At the PET-MAD-S 1.6 (machine-learned potential) level, tetragonal Li₂TlAsS₄ (I4̄2m) shows an average volume per atom of 23 Å3/atom. According to hybrid DFT (HSE06), tetragonal MgCdPbZnSe₄ (I4̄) (+2% strain along the [110] axis, no transverse cell relaxation) has a theoretical band gap Eg of 1.9 eV. According to PET-MAD-S 1.6 (machine-learned potential), SnSi7 (Amm2) (+2.25% uniaxial strain along [001]) has an average volume per atom of 22 Å3/atom. At the rigid-ion Morse (force field) level, ZrGeO4 (I41/amd) shows a minimum optical phonon frequency ω_min at the Γ point (imaginary modes negative) of 121.7 cm-1. According to SCAN+rVV10, tetragonal Cu₂ZnBr₄ (I4̄2m) has an average volume per atom of 24 Å3/atom. According to DFT-PBEsol, zincblende Si₀.₅Ge₀.₅ (F4̄3m) (+2.25% strain along the [110] axis, no transverse cell relaxation) has a total energy per atom referenced to zero strain of 5.177 meV/atom and a σ (uniaxial, tension positive) of 3.504 GPa. According to DFT-PBEsol, rhombohedral MgTa₂C (R3m) has a minimum optical phonon frequency ω_min at the Γ point (imaginary modes negative) of 130.9 cm-1, a phonon-limited in-plane resistivity ρab at room temperature of 47.09 μΩ-cm, a ρc (phonon-limited, 300 K) of 35.28 μΩ-cm, a dimensionless electron–phonon coupling λel-ph of 0.206 and an electronic mean free path ℓ at room temperature of 8.942 nm. At the DFT-PBEsol level, orthorhombic CaSeO₄ (Pmn2₁) shows a polycrystalline shear wave velocity of 2.417 km s⁻¹ and a θD^el of 329.3 K. At the DFT-PBEsol level, tetragonal ZrAgAl₂ (P4/mmm) shows a bulk elastic modulus of 115 GPa. At the hybrid DFT (HSE06) level, CuAg (P-6m2) (on the lattice of PtAg) shows a density of electronic states g(E) within roughly 0.2 eV on either side of the Fermi level of 0.247 states/eV per atom and an average electron speed at the Fermi level of 14.83 10⁵ m/s. According to r2SCAN-L, trigonal Zr₅VC₆ (P3̄m1) (remark: doubtful: it includes the strain energy of another functional's geometry) has a ΔHf of -0.9 eV per atom. According to DFT (r2SCAN), orthorhombic ordered Sr₂Sb₀.₇₅As₀.₂₅ (Amm2) has a ΔHf of -1.0 eV per atom. At the DFT-PBEsol level, tetragonal Be₂CdHgSe₄ (I4̄) shows a minimum optical phonon frequency ω_min at the Γ point (imaginary modes negative) of 46.24 cm-1, a one-third of the trace of the high-frequency dielectric tensor of 7.972 and a long-wavelength index of refraction (isotropic average) of 2.823. At the hybrid DFT (HSE06) level, monoclinic BaSrPtBr (P2₁/m) shows a θD^el of 146.5 K. According to PET-MAD-S 1.6 (machine-learned potential), ScAg2Ga2 (I4/mmm) (remark: without LO-TO splitting) has a highest optical phonon frequency at Γ of 280 cm-1. At the PET-OMAD-S (machine-learned potential) level, tetragonal ordered Mg₀.₅Zn₀.₅Te (I4̄2d) (ε_biax = +1% in the (110) plane) shows a minimum optical phonon frequency ω_min at the Γ point (imaginary modes negative) of 51.47 cm-1. According to DFT-PBEsol, AlSb3Nb4O16 (P1) (remark: doubtful: the cell isn't fully relaxed) has a bulk elastic modulus of 47 GPa. According to DFT (LDA), HgGe2Sn2Te5 (Imm2) has an average volume per atom of 28 Å3/atom. At the DFT (r2SCAN) level, MgZr2Ti (P4/mmm) shows a ρλ product along [001] of 19.62 10⁻¹⁶ Ω m². At the HSEsol level, triclinic InSeH (P1̄) (fixed AuSeH cell) shows a density of electronic states g(E) within roughly 0.2 eV on either side of the Fermi level of 0.253 states/eV per atom. According to hybrid DFT (HSE06), monoclinic ZnV₂O₆ (C2) (ε_biax = -0.75% in the (100) plane) has a theoretical lowest direct band-gap energy E_dir of 4.163 eV. When unstrained ZnV2O6 (C2/m) is measured, the smallest direct gap is 2.6 eV (powder, diffuse reflectance). At the AM05 level, monoclinic K₂Tl₃InBr₆ (C2) (ε_biax = +1% in the (001) plane) shows a theoretical band gap Eg of 2.6 eV. According to MACE-MPA-0 (machine-learned potential), NbAu5 (Cmmm) (remark: doubtful: it relaxed to a cell whose proportions differ from the given one's by over 8%) has a minimum optical phonon frequency ω_min at the Γ point (imaginary modes negative) of 52.63 cm-1. At the PET-MAD-S 1.6 (machine-learned potential) level, trigonal NaInSiF₆ (P312) (remark: without LO-TO splitting) shows a highest optical phonon frequency at Γ of 689 cm-1. According to DFT (r2SCAN), cubic ZnPd₂Cu (Fm3̄m) (ε_biax = +0.8% in the (110) plane) has a density of electronic states g(E) within roughly 0.2 eV on either side of the Fermi level of 0.164 states/eV per atom, an average electron speed at the Fermi level of 10.08 10⁵ m/s, a total energy per atom referenced to zero strain of 1.534 meV/atom and an average in-plane stress (tensile positive) of 2.218 GPa. At the DFT (r2SCAN) level, In5P3AsSb (Cm) (+1.5% biaxial strain in the (001) plane) shows an a-axis lattice constant of 14.44 Å, a cell parameter along the b axis of 4.360 Å, a unit-cell parameter c of 10.51 Å, a mass per unit volume of 5.042 g/cm3, an average nearest-neighbor distance ⟨dNN⟩ of 2.608 Å and a shortest In–neighbor distance in the first coordination shell of 2.568 Å. According to r2SCAN+D3(BJ), monoclinic SrAgO₂ (C2/m) (+2.4% strain along the [001] axis, no transverse cell relaxation) (remark: doubtful) has a one-third of the trace of the high-frequency dielectric tensor of 9.223 and a long-wavelength index of refraction (isotropic average) of 3.037. At the DFT-PBEsol level, BaAu4Sb (F-43m) shows an average volume per atom of 22 Å3/atom. At the PET-OMat-S (machine-learned potential) level, Hf2MoPd (Fm-3m) shows an average volume per atom of 18 Å3/atom. At the DFT (r2SCAN) level, tetragonal Y₂BiO₂ (I4/mmm) shows an a-axis lattice constant of 3.869 Å, a unit-cell parameter c of 13.49 Å, a mass per unit volume of 6.888 g/cm3, an average nearest-neighbor distance ⟨dNN⟩ of 2.491 Å, a shortest Y–neighbor distance in the first coordination shell of 2.225 Å and a maximum first-shell bond length around yttrium of 2.225 Å. As measured, it has a = 3.873 Å (powder). At the hybrid DFT (HSE06) level, monoclinic Pd₂InF₈ (C2/m) shows a density of electronic states g(E) within roughly 0.4 eV on either side of the Fermi level of 0.121 states/eV per atom. According to DFT (r2SCAN), SrCaAuAs (F-43m) (on the lattice of SrCaAuSb) has an average nearest-neighbor distance ⟨dNN⟩ of 3.335 Å and a mean distance between the arsenic site and the 8 closest atoms of 3.335 Å.